Crystal  Space group  System  lab value  Method  Remark  Result
Al2Ru3Sc  P-3m1, trigonal  -  -  r²SCAN  -  rigidity modulus 86 GPa; Young's modulus E 224 GPa
SiB144O23  P3m1, trigonal  no spin  -  r²SCAN  -  theoretical density 2.61 g/cc; cohesive energy Ec 6.39 eV/atom
Th2YGeSi4  Cmcm, orthorhombic  -  -  HSE06  -  theoretical band gap Eg 0.0 eV
15R-ZnS  R3m, rhombohedral  Br substituting for S (Br_{S})  -  a hydrogen-like model (on r2SCAN's band mass)  a hydrogen-like estimate  ionisation energy of the Br donor (E_CBM − ED) from HSE06 0.04 eV; HSE06 trap depth of the deepest defect level, relative to the nearest band edge 0.04 eV
Zr3ScC3N  R3m, rhombohedral  -  -  r²SCAN  -  bulk modulus B 219 GPa
Nb21Mg6C26  Fm-3m, cubic  -  -  LDA  -  bulk modulus B 271 GPa
Sr4Li4Sb3As  Pm, monoclinic  -  -  r²SCAN  -  volume 26 A^3/atom
Cu3PSe4  P-43m, cubic  -  -  r2SCAN+rVV10  -  net spin moment 0.0 μB per atom
MoZr4Ge3  I4/mcm, tetragonal  (411)-oriented surface  -  LDA  -  work function Φ 4.0 eV
Re2Hf  P6_3/mmc, hexagonal  -  band gap = 0 eV (a metal, no gap)  r²SCAN  -  theoretical band gap Eg 0.0 eV
AgAlPo2  I-42d  -  -  r2SCAN+rVV10  -  theoretical density 6.87 g/cc; signed distance to the hull of all other phases (positive above) 41 meV/atom; cohesive energy Ec 3.08 eV/atom
AlNaC  P4/nmm, tetragonal  -  -  HSEsol  -  theoretical band gap Eg 2.9 eV